In2Se4Zn [I-4] / r2SCAN+rVV10 / volume: 27 Å³/atom; vs experiment: volume = 26.60 Å³/atom (diffraction)
CoMn5 [Cmmm] / r²SCAN / volume: 14 Å³/atom